C4H4BaO6 (P212121): calculated and measured properties

Volume
- measured: 10.34 Å³/atom (293 K, diffraction)
- calculated, r2SCAN+rVV10: 10.12 Å³/atom